Computed values

Calculations on CuNi₂O₃ (C2/c) with r2SCAN+U yield a mean atomic volume of 9.3 A^3/atom.

Calculations on Rb2GeF6 (Fdd2) with r²SCAN yield a mean atomic volume of 19.2 A^3/atom. In the lab, Rb2GeF6 (P63mc) shows a volume of 16.35 Å³/atom (diffraction).

With r²SCAN, we obtain for K₃Na₂Sr₃Nb₄Mo₄O₂₄ (P4/mmm) a mean atomic volume of 12.5 A^3/atom.

With r²SCAN, we obtain for Cs3MgInSn3 (P212121) a mean atomic volume of 46.6 A^3/atom.

Calculations on Na₂Fe₃Al₃H₁₈ (C2) with r²SCAN yield a mean atomic volume of 9.2 A^3/atom.

Calculations on CuIrO₃ (P-1) with r²SCAN yield a mean atomic volume of 10.5 A^3/atom.

Calculations on rutile HfO₂ (spin polarization neglected) with r²SCAN yield a mean atomic volume of 12.6 A^3/atom. In experiments on HfO2 (P21/c), the volume is 11.53 Å³/atom (diffraction).

Calculations on TiTa₃C (P2₁/m) with r²SCAN yield a mean atomic volume of 15.2 A^3/atom.

With r2SCAN+rVV10, we obtain for BiSnGeO₅ (P1) a mean atomic volume of 14.4 A^3/atom.

Calculations on NbFeCo (Imma) with r²SCAN yield a mean atomic volume of 13.5 A^3/atom.

Calculations on NbFe₄Si₂ (P4₂/mnm) with r²SCAN yield a mean atomic volume of 12.7 A^3/atom.

With r²SCAN, we obtain for Zn₂HfO₄ (Pbca) a mean atomic volume of 11.3 A^3/atom.

Calculations on calcite-type FeBO₃ with r2SCAN+U+rVV10 yield a mean atomic volume of 8.9 A^3/atom. Experimentally, it has a volume of 8.95 Å³/atom (diffraction).

With r²SCAN, we obtain for Sc₄Si₃ (Cmcm) a mean atomic volume of 19.0 A^3/atom.

With r2SCAN+U, we obtain for CoPtGa₂O₆ (Pnnm) a mean atomic volume of 10.6 A^3/atom.

Calculations on Ir₃B (R-3c) with r²SCAN yield a mean atomic volume of 12.9 A^3/atom.

Calculations on MgZn₂Sb₂As₄ (C2/m) with r2SCAN+rVV10 yield a mean atomic volume of 22.3 A^3/atom.

Calculations on MnScThO5 (Pc) with r2SCAN+U yield a mean atomic volume of 12.3 A^3/atom.

Calculations on KVO3 (Pbcm) with r²SCAN yield a mean atomic volume of 15.7 A^3/atom. Measurements on it find a volume of 15.87 Å³/atom (diffraction).

Calculations on Sc₂Fe₃Sn (P-3m1) with r²SCAN yield a mean atomic volume of 16.7 A^3/atom.

Calculations on Co2RhSi (Pnma) with r²SCAN yield a mean atomic volume of 11.7 A^3/atom.

With r²SCAN, we obtain for Sc₅Pt₂Bi (I4/mcm) a mean atomic volume of 21.6 A^3/atom.

Calculations on VMoF8 (P21) with HSE06+D3 yield a mean atomic volume of 14.2 A^3/atom.

With GGA-PBEsol, we obtain for NiPd₆Te (Fm-3m) a mean atomic volume of 14.9 A^3/atom.